hexagonal gallium nitride, under 4 GPa pressure | GFN1-xTB (tight binding) | volume 12.5 Å³/atom [observed: GaN (P63mc) at ambient pressure: volume 11.52 Å³/atom (diffraction)]
orthorhombic lanthanum chromite | AM05 (remark: not the ground state) | magnetic moment 0.60 μB/atom
hexagonal B3N2P (P-6m2) | GFN1-xTB (tight binding) (remark: doubtful: it relaxed to a cell whose proportions differ from the given one's by over 8%) | theoretical smallest direct gap 0.489 eV
orthorhombic GaAlNSb (Pmm2) | TPSS | density of states at the Fermi level 0.325 states/eV per atom | mean Fermi velocity 7.716 10⁵ m/s
rhombohedral ordered Sn0.125Si0.875C (R3m), +1% isotropic strain within the (0001) plane | GFN1-xTB (tight binding) | hole mass (harmonic mean over directions) 1.892 m_e
Pt6GeSi2 (P31m), at 6 GPa | MS2 | theoretical band gap 0.00 eV
α-gallium, -3% isotropic strain within the (001) plane | PET-OMAD-S (machine-learned potential) (remark: without LO-TO splitting) | highest zone-center phonon 248 cm-1 [observed: unstrained Ga (Cmce): highest zone-centre phonon 246 cm⁻¹ (Raman scattering)]
theta-alumina, -0.8% isotropic strain within the (001) plane | rigid-ion Morse (force field) | energy relative to the unstrained cell 1.109 meV/atom | mean in-plane stress, positive in tension -2.446 GPa
monoclinic ordered Hf0.5Zr0.5O2 (Pc), (001) in-plane biaxial strain of -2.4%, no out-of-plane cell relaxation | vdW-DF | energy relative to the unstrained cell 19.83 meV/atom | mean in-plane stress, positive in tension -11.52 GPa
rhombohedral AlBNAs (R3m) | PET-MAD-S 1.6 (machine-learned potential) | elastic constant C44 79.98 GPa
monoclinic ordered Ge0.4Si0.6 (C2/m), +2.4% isotropic strain within the (001) plane | GFN1-xTB (tight binding) | volume 23.5 Å³/atom
trigonal ordered Sn0.5Ge0.5 (P3m1) | GFN1-xTB (tight binding) | shear modulus (Hill average) 12.07 GPa | Young's modulus (Hill average) 33.89 GPa | elastic constant C11 69.16 GPa | elastic constant C12 55.45 GPa | elastic constant C13 46.12 GPa | elastic constant C33 98.46 GPa